Calculated properties

[DFT-r2SCAN] CaPtIn (space group P-62m): mean atomic volume = 22.3 Å³/atom [experiment: CaPtIn (Pnma): volume = 22.16 Å³/atom (diffraction)]
[DFT-r2SCAN] AcMg4In2 (space group R-3m): orbital-resolved DOS at E_F for Ac 6d (eV⁻¹ per Ac atom) = 0.79, orbital-resolved DOS at E_F for Ac 5f (eV⁻¹ per Ac atom) = 0.079, orbital-resolved DOS at E_F for In 5s (eV⁻¹ per In atom) = 0.023, orbital-resolved DOS at E_F for In 5p (eV⁻¹ per In atom) = 0.29
[DFT-r2SCAN] YRh3Ge2 (space group P6/mmm): reflectance dip wavelength = 470 nm, reflectivity at the bottom of the spectral dip = 39 %
[DFT-r2SCAN] HfP2O7 (space group Pnnm): shortest P–O distance = 1.51 angstrom, shortest Hf–O distance = 2.05 angstrom
[DFT-r2SCAN] YCuSe2 (space group Pnma): shortest Cu–Se distance = 2.41 angstrom, shortest Y–Se distance = 2.78 angstrom
[DFT-r2SCAN] BaLaMg2 (space group Pmm2): ρλ along the worst axis = 31.6 ×10⁻¹⁶ Ω m²
[DFT-r2SCAN] LiOsO3 (space group R-3c): Pugh's ratio B/G = 1.87, longitudinal speed of sound = 6.25 km s⁻¹, speed of sound (transverse waves) = 3.49 km s⁻¹, average speed of sound = 3.89 km s⁻¹, characteristic Debye temperature Θ = 540 K, minimum lattice thermal conductivity = 1.6 W/(m·K)
[r²SCAN+U] Na2Li2CoTeO6 (space group C2): m*_h,a = 3.8 m₀, hole effective mass along b = 4.5 m₀
[r²SCAN+rVV10] Ba3Au2Bi4 (space group C2/m): color coordinate L* = 75, CIELAB a* (+ red, − green) = -2, CIELAB b* = 4, chroma C* = 4
[DFT-r2SCAN] Hf5Ru6Sb (space group Immm): orbital-resolved DOS at E_F for Hf 5d (eV⁻¹ per Hf atom) = 0.23, orbital-resolved DOS at E_F for Ru 4d (eV⁻¹ per Ru atom) = 0.59, orbital-resolved DOS at E_F for Sb 5s (eV⁻¹ per Sb atom) = 0.016, orbital-resolved DOS at E_F for Sb 5p (eV⁻¹ per Sb atom) = 0.17
[DFT-r2SCAN] Zr2GeTe (space group R3m): average Bader charge of Zr = 1.49 e, average Bader charge of Ge = -1.78 e, average Bader charge of Te = -1.21 e
[r²SCAN+rVV10 shifted to the HSE06 gap] SmInSnBr6 (space group P312) (remark: 4f levels left out): direct absorption onset at α = 1 μm⁻¹ = 3.58 eV, calculated absorption onset relative to the band gap = 0.16 eV, direct absorption onset at α = 10 μm⁻¹ = 3.82 eV, direct optical absorption coefficient α at λ = 589 nm = 0.00 per μm, ideal solar cell efficiency for a 0.5 μm thick absorber with direct absorption only = 0.9 %